Computed values

With HSE06@PBE, we obtain for monoclinic ordered MoSe1.25S0.75 (Cm) (ε_[010] = -1%, uniaxial) a computed VBM–CBM gap of 1.34 eV. Calculations on trigonal ordered Mg0.5Zn0.5S0.75Se0.25 (P3m1) (lattice parameters set to Cd2Zn2S3Se values) with DFT-PBEsol yield an arithmetic mean of the Voigt and Reuss shear moduli of 23.52 GPa, an E_Hill of 61.24 GPa, an elastic constant C11 of 86.52 GPa, an elastic constant C12 of 38.06 GPa and an elastic constant C13 of 29.08 GPa. With PW91+U, we obtain for MgMnSSe (Pmm2) (on the lattice of MgZnSSe) a computed VBM–CBM gap of 1.87 eV. With DFT (LDA), we obtain for cubic Fe7W (Im-3m) (+2.25% [110]/[001] shear strain) a net magnetization of 1.68 μ_B/atom. With PET-OMat-S (machine-learned potential), we obtain for cubic CN3Zr4 (Pm-3m) (at a pressure of 7.5 GPa) an arithmetic mean of the Voigt and Reuss shear moduli of 158.8 GPa, an E_Hill of 397.5 GPa, an elastic constant C11 of 557.1 GPa, an elastic constant C12 of 121.1 GPa, an elastic constant C44 of 128.3 GPa and a ν_VRH of 0.251. Calculations on hexagonal B6Fe14Y3Zr (P6/mmm) with DFT-PBE yield an a of 4.999 Å and a cell parameter along the c axis of 13.20 Å. With PET-OMAD-S (machine-learned potential), we obtain for rhombohedral BiLi2O6Sb (R3) (biaxially strained by +0.8% in the (0001) plane) a V/N of 12.1 A^3/atom. Calculations on tetragonal perovskite strontium hafnium oxide with PBE0@PBE yield a computed VBM–CBM gap of 6.56 eV. When SrHfO3 (cubic perovskite, Pm-3m) is measured, the band gap is 6.1 eV. With DFT-PBEsol, we obtain for rutile tin(IV) oxide (P4_2/mnm) a computed VBM–CBM gap of 0.84 eV. When it is measured, the band gap is 3.6 eV (n-type). Calculations on cubic Ag (metallic silver) (Fm-3m) with PBE+D3(BJ) yield a N(E) within ~0.2 eV of E_F of 0.265 states/eV per atom, a mean Fermi velocity ⟨v_F⟩ of 14.16 10⁵ m/s, an arithmetic mean of the Voigt and Reuss shear moduli of 34.54 GPa, an E_Hill of 93.95 GPa, an elastic constant C11 of 136.1 GPa and an elastic constant C12 of 99.79 GPa. Measurements on it find a shear modulus of 30.3 GPa (fcc), a Young's modulus of 81 GPa, a C11 of 119 GPa (single crystal) and a C12 of 93.67 GPa (fcc, single crystal, 300 K). With DFT-PBEsol, we obtain for orthorhombic C3NbTa2 (Immm) (ε_[100] = -2.4%, uniaxial) a computed VBM–CBM gap of 0.00 eV. Calculations on tetragonal LaMnZn2 (P4/mmm) with DFT-PBEsol yield a net magnetization of 0.82 μ_B/atom. Calculations on tetragonal CuN2RbTi (P-4m2) (+3% [100] uniaxial strain, lateral dimensions fixed) with PET-MAD-S 1.6 (machine-learned potential) yield an E_strained − E_unstrained of 6.824 meV/atom and a σ (uniaxial, tension positive) of 4.396 GPa. With rev-vdW-DF2, we obtain for hexagonal GaN (gallium mononitride) (P6_3/mmc) an elastic constant C11 of 335.1 GPa, an elastic constant C12 of 215.4 GPa, an elastic constant C13 of 0.69 GPa, an elastic constant C33 of 18.17 GPa and an elastic constant C44 of -2.41 GPa. With DFT-PBEsol, we obtain for CsCl-type caesium bromide (Pm-3m) (biaxially strained by -1.2% in the (110) plane) a density of 4.688 g/cm^3, an average nearest-neighbor distance ⟨d_NN⟩ of 3.634 Å, a smallest first-neighbour distance of bromine of 3.634 Å, a longest center-to-vertex distance in the Br coordination polyhedron of 3.684 Å and a relative change in the (110) interplanar spacing of 0.831 %. When unstrained CsBr (Pm-3m) is measured, the density is 4.44 g/cm³ (Tl-activated scintillator). With PBE0@PBE, we obtain for orthorhombic N2O3Zr3 (Cmcm) (ε_[001] = +0.5%, uniaxial) a computed VBM–CBM gap of 5.05 eV. With DFT-PBEsol, we obtain for monoclinic BiO4PS4Ta2 (Cm) a computed VBM–CBM gap of 2.09 eV. Calculations on orthorhombic CoFe (Cmmm) (ε_[001] = +1%, uniaxial) with DFT-PBEsol yield a V/N of 10.9 A^3/atom. Experimentally, unstrained CoFe (Pm-3m) has a volume of 11.66 Å³/atom (diffraction). Calculations on H2NiSeO5 (C2/c) with DFT-PBE yield a maximum spin magnetic moment on a single atom of 1.631 Bohr magnetons. Calculations on tetragonal Ba3O7Pb2 (I4/mmm) with DFT (LDA) yield an electron band mass of 0.31 m_e. Calculations on trigonal C3HfVW (P-3m1) (at a pressure of 10 GPa) with MACE-MPA-0 (machine-learned potential) (remark: without LO-TO splitting) yield a highest Γ-point phonon frequency of 673 cm^-1. With DFT-PBE, we obtain for cubic AuMn (Pm-3m) (ε_[001] = +0.5%, uniaxial) a N(E) within ~0.4 eV of E_F of 0.582 states/eV per atom, a maximum spin magnetic moment on a single atom of 3.926 Bohr magnetons, an E_strained − E_unstrained of 0.005 meV/atom and a σ (uniaxial, tension positive) of 0.201 GPa. When unstrained AuMn (phase not stated) is measured, the ordered moment is 4.6 μB (for Mn, neutron diffraction). With DFT-PBEsol, we obtain for Zr3VC4 (Pm-3m) a V/N of 11.8 A^3/atom. Calculations on rock-salt LaAs (Fm-3m) (-0.5% uniaxial strain along [111]) with revPBE+D3(BJ) (remark: without LO-TO splitting) yield a highest Γ-point phonon frequency of 145 cm^-1.